First-principles data

formula  symmetry  system  method  remark  result  experimental value
monoclinic C4H8N2Te4  C2/m, #12  -  r2SCAN  -  density of states within about 0.4 eV of the Fermi energy 0.087 states/eV per atom  -
monoclinic V5S8  C2/m, #12  +0.5% equibiaxial strain in (100)  PBEsol  -  density of states within about 0.4 eV of the Fermi energy 0.685 states/eV per atom; spin polarisation in the vicinity of the Fermi level 18.18 %; largest atomic spin magnetic moment 1.394 μ_B; strain energy 0.372 meV/atom; average in-plane normal stress (+ tensile, − compressive) 1.000 GPa  unstrained V5S8 (C2/m): ordered moment 1.5 μB (for V, neutron diffraction)
monoclinic HfSr2H8  C2/m, #12  -  OFR2  -  density of states within about 0.4 eV of the Fermi energy 0.108 states/eV per atom  -
trigonal Nb2SSeTe2  P3m1, #156  -0.5% equibiaxial strain in (0001)  HISS+SOC  -  density of states within about 0.4 eV of the Fermi energy 0.468 states/eV per atom  -
trigonal W3TaSe7Te  P3m1, #156  -  PBEsol+SOC  -  density of states within about 0.4 eV of the Fermi energy 0.254 states/eV per atom  -
monoclinic Hg3ZnMg2Sr2Si4  Pm, #6  -  HSE06  -  density of states within about 0.4 eV of the Fermi energy 0.127 states/eV per atom  -
trigonal Zr2WNbS8  P3m1, #156  P = 0.5 GPa  r²SCAN+D3(BJ)  -  density of states within about 0.4 eV of the Fermi energy 0.321 states/eV per atom  -
tetragonal FeCaSrBaS6  P42/mmc, #131  -  r2SCAN  -  density of states within about 0.4 eV of the Fermi energy 0.569 states/eV per atom; spin polarisation in the vicinity of the Fermi level -47.25 %; largest atomic spin magnetic moment 2.397 μ_B  -
orthorhombic SnZrTe10  Amm2, #38  P = 2 GPa  LDA  -  density of states within about 0.4 eV of the Fermi energy 0.406 states/eV per atom  -
TaGe2  Pnma  +1% uniaxial strain along [100]  PBEsol  -  density of states within about 0.4 eV of the Fermi energy 0.463 states/eV per atom; strain energy 0.981 meV/atom; uniaxial stress σ (positive in tension) 2.133 GPa  -
Ag2ZnAlTe4  Fmm2  -  OFR2  -  density of states within about 0.4 eV of the Fermi energy 0.439 states/eV per atom  -
V2CrCo9  P4/mmm  -  optB88-vdW  -  density of states within about 0.4 eV of the Fermi energy 1.108 states/eV per atom  -
Ag3AlF8  C222  +1% uniaxial strain along [100]  r²SCAN-L  -  density of states within about 0.4 eV of the Fermi energy 0.516 states/eV per atom  -
HfNbCS  P-6m2  -  HSE06  -  density of states within about 0.4 eV of the Fermi energy 0.261 states/eV per atom  -
FePdSe4  P21/c  -  HSE06  -  density of states within about 0.4 eV of the Fermi energy 0.473 states/eV per atom  -
HfCoPdIn  F-43m  -  PBEsol  -  density of states within about 0.4 eV of the Fermi energy 0.717 states/eV per atom  -
tetragonal Rh9CrV2  P4/mmm, #123  lattice fixed to that of V2CrCo9  PBEsol  -  density of states within about 0.4 eV of the Fermi energy 0.650 states/eV per atom; spin polarisation in the vicinity of the Fermi level 10.44 %; shear modulus (VRH average) 362.5 GPa; isotropic Young's modulus in the Voigt–Reuss–Hill (VRH) scheme 945.6 GPa; c11 1125 GPa; c12 645.7 GPa  -
Ni2SiS4  Fd-3m  -  PBEsol+SOC  -  density of states within about 0.4 eV of the Fermi energy 0.729 states/eV per atom  -
tetragonal Zn2Ir4TiHf  I-4m2, #119  -1.6% equibiaxial strain in (001)  GAM  -  density of states within about 0.4 eV of the Fermi energy 0.359 states/eV per atom  -
C6Cl2Sb2S4  P21/c  -  rVV10  -  density of states within about 0.4 eV of the Fermi energy 0.085 states/eV per atom  -
monoclinic Ti8Si2C3N  Cm, #8  strained +3% in shear between [001] and [010]  TASK  -  density of states within about 0.4 eV of the Fermi energy 0.408 states/eV per atom  -
trigonal Ti2NiCo6Si2  P3m1, #156  -  HSE06  -  density of states within about 0.4 eV of the Fermi energy 0.493 states/eV per atom  -
orthorhombic Cu4Pd8Sc3Y  Immm, #71  -  r2SCAN  -  density of states within about 0.4 eV of the Fermi energy 0.305 states/eV per atom  -
monoclinic Cu2Fe  P21/m, #11  -  r2SCAN  not the ground state  density of states within about 0.4 eV of the Fermi energy 0.711 states/eV per atom; largest atomic spin magnetic moment 2.899 μ_B  -
trigonal WTaSSe3  P-3m1, #164  P = 6 GPa  rev-vdW-DF2  -  density of states within about 0.4 eV of the Fermi energy 0.344 states/eV per atom  -
hexagonal AlW2ZrC2  P63/mmc, #194  -  PBEsol  doubtful: the average over energy may be far from the value at the Fermi level itself, and can even change the other way  density of states within about 0.4 eV of the Fermi energy 0.443 states/eV per atom  -
Nb4MoSi3C8  P3m1  +1.6% biaxial strain in the (0001) plane, other dimensions held  HSE06  doubtful: the average over energy may be far from the value at the Fermi level itself, and can even change the other way  density of states within about 0.4 eV of the Fermi energy 0.342 states/eV per atom  -
orthorhombic GaNi8Ge2  Immm, #71  -  HSE06  -  density of states within about 0.4 eV of the Fermi energy 0.364 states/eV per atom  -
monoclinic Ni2SnSeS2  C2/m, #12  -  HSE06  -  density of states within about 0.4 eV of the Fermi energy 0.196 states/eV per atom  -
cubic SnScBa2O6  Fm-3m, #225  -  PBEsol  -  density of states within about 0.4 eV of the Fermi energy 0.715 states/eV per atom  -
tetragonal NiPtFe6  P4/mmm, #123  ordering with P4/mmm symmetry, 33% of pairs unlike  PBEsol  doubtful  density of states within about 0.4 eV of the Fermi energy 0.967 states/eV per atom  -
monoclinic ordered Ge1.25Si1.75C  Pm, #6  -  PBEsol  -  density of states within about 0.4 eV of the Fermi energy 0.115 states/eV per atom  -